{"compound": "Mg3Cd2O5", "space_group": "I4/mmm", "method": "PBEsol", "computed bandgap [eV]": 0.8}
{"compound": "rhombohedral MgPO3", "space_group": "R-3, no. 148", "method": "HISS+SOC", "computed Eg (direct) [eV]": 4.763}
{"compound": "tetragonal platinum silicide (PtSi)", "space_group": "P4/nmm, no. 129", "method": "LDA", "remark": "without LO-TO splitting", "highest optical phonon frequency at Γ [cm⁻¹]": 395}
{"compound": "cubic Mo6SnPt", "space_group": "Pm-3, no. 200", "method": "LDA", "average volume per atom [A^3/atom]": 15}
{"compound": "hexagonal tantalum monosulfide (TaS)", "space_group": "P63/mmc, no. 194", "method": "SevenNet-0 (machine-learned potential)", "remark": "without LO-TO splitting", "highest optical phonon frequency at Γ [cm⁻¹]": 333}
{"compound": "rhombohedral MnVF6", "space_group": "R-3, no. 148", "method": "PET-OMat-S (machine-learned potential)", "lowest optical-branch frequency at the BZ center (negative for an imaginary mode) [cm⁻¹]": 65.09}
{"compound": "monoclinic ordered Ge0.75Sn0.25O2", "space_group": "P2/m, no. 10", "method": "PBEsol", "incompressibility [GPa]": 220}
{"compound": "YRe2Ga2C", "space_group": "P4/mmm", "method": "PBEsol+SOC", "density of states within about 0.2 eV of the Fermi energy [states/eV per atom]": 0.447}
{"compound": "tetragonal MgY2ZrN4", "space_group": "I-42m, no. 121", "method": "PBEsol", "computed bandgap [eV]": 1.8}
{"compound": "tetragonal Mg6SnAl", "space_group": "P4/mmm, no. 123", "method": "r2SCAN", "electron-phonon resistivity at 300 K [μΩ-cm]": 8}
{"compound": "monoclinic ScHfZr3", "space_group": "Cm, no. 8", "system": "+2.4% (001) biaxial strain, out-of-plane dimension fixed", "method": "PBEsol", "remark": "without LO-TO splitting", "highest optical phonon frequency at Γ [cm⁻¹]": 186}
{"compound": "ZnIn3AsTe4", "space_group": "P1", "method": "r2SCAN+D4", "remark": "doubtful", "ε(0)": 12}
{"compound": "Ti5MoCo4", "space_group": "P4/mmm", "system": "+1.5% biaxial strain in the (110) plane", "method": "vdW-DF-cx", "density of states within about 0.2 eV of the Fermi energy [states/eV per atom]": 1.082}
{"compound": "CuO", "space_group": "F-43m", "system": "-1.2% uniaxial strain along [110]", "method": "r2SCAN", "average volume per atom [A^3/atom]": 11, "experiment": "unstrained CuO (C2/c): volume 9.85 Å³/atom (diffraction)"}
{"compound": "rhombohedral VFe4AlSi2", "space_group": "R-3m, no. 166", "system": "-2.25% (10-10) biaxial strain", "method": "r2SCAN", "average volume per atom [A^3/atom]": 10}
{"compound": "trigonal Nb4TaMo", "space_group": "P-3m1, no. 164", "method": "PBEsol", "lowest optical-branch frequency at the BZ center (negative for an imaginary mode) [cm⁻¹]": 126.2, "phonon contribution to the basal-plane electrical resistivity at 300 K [μΩ-cm]": 16.71, "phonon-limited electrical resistivity ρc at 300 K [μΩ-cm]": 16.25, "dimensionless electron–phonon coupling λel-ph": 0.895, "conduction-electron mean free path at 300 K [nm]": 3.817}
{"compound": "ZnMg3S3Se", "space_group": "R3m", "method": "r2SCAN", "average volume per atom [A^3/atom]": 23}
{"compound": "hexagonal RbCsSc2Se4", "space_group": "P-6m2, no. 187", "method": "r2SCAN+D3(BJ)+SOC", "average volume per atom [A^3/atom]": 28}
{"compound": "cubic Mn2CoSn", "space_group": "F-43m, no. 216", "system": "+2% (111) biaxial strain", "method": "PBEsol", "remark": "doubtful; without LO-TO splitting", "highest optical phonon frequency at Γ [cm⁻¹]": 247}
{"compound": "monoclinic Ba2Ti3O8", "space_group": "C2/m, no. 12", "method": "HSE06", "computed bandgap [eV]": 4.4}
{"compound": "trigonal WTiAl10", "space_group": "P312, no. 149", "method": "PBEsol", "computed bandgap [eV]": 0.0}
{"compound": "monoclinic La3Bi6SbAs2", "space_group": "C2/m, no. 12", "system": "-0.5% (010) biaxial strain", "method": "r2SCAN", "average volume per atom [A^3/atom]": 29}
{"compound": "hexagonal Zr3IrCoNiAl3", "space_group": "P-6, no. 174", "method": "LDA (VWN)", "density of states within about 0.2 eV of the Fermi energy [states/eV per atom]": 0.531}
{"compound": "tetragonal CaRhN", "space_group": "P4/mmm, no. 123", "method": "SevenNet-l3i5 (machine-learned potential)", "average volume per atom [A^3/atom]": 16}
{"compound": "tetragonal CdInGaSnAs4", "space_group": "I-4, no. 82", "method": "evGW0@r2SCAN", "computed bandgap [eV]": 0.5}
{"compound": "trigonal Al6N5As", "space_group": "P31m, no. 157", "method": "PBEsol", "Hill-averaged shear modulus GH [GPa]": 93.13, "VRH Young's modulus [GPa]": 235.4, "elastic modulus C11 [GPa]": 298.2, "elastic modulus C12 [GPa]": 114.6, "elastic modulus C13 [GPa]": 86.65}
{"compound": "cubic Sc4Au4Sn3Ge", "space_group": "P-43m, no. 215", "method": "PET-OMat-S (machine-learned potential)", "isotropic average of the lattice thermal conductivity tensor at 300 K [W/(m K)]": 7.322, "average lattice thermal conductivity of the isotopically pure crystal at 300 K [W/(m K)]": 7.355}
{"compound": "β-Y2NCl3", "method": "DD-RSH-CAM+SOC", "computed bandgap [eV]": 4.3}
{"compound": "monoclinic Pd2PtTeS5", "space_group": "Cm, no. 8", "method": "HSE06+D3(BJ)", "average volume per atom [A^3/atom]": 18}
{"compound": "InB5P4As2", "space_group": "P3m1", "method": "PET-OMat-S (machine-learned potential)", "remark": "without LO-TO splitting", "highest optical phonon frequency at Γ [cm⁻¹]": 773}
{"compound": "tetragonal ordered Ge0.25Si0.75", "space_group": "I-42d, no. 122", "system": "uniaxial strain ε = +1.5% along [100]", "method": "GFN1-xTB (tight binding)", "remark": "without LO-TO splitting", "highest optical phonon frequency at Γ [cm⁻¹]": 431, "experiment": "Ge0.25Si0.75 (diamond-type random alloy, Fd-3m): highest zone-centre phonon 502 cm⁻¹ (film, 300 K, Raman scattering)"}
{"compound": "trigonal Ga2Al2N3P", "space_group": "P3m1, no. 156", "method": "LDA", "average volume per atom [A^3/atom]": 12}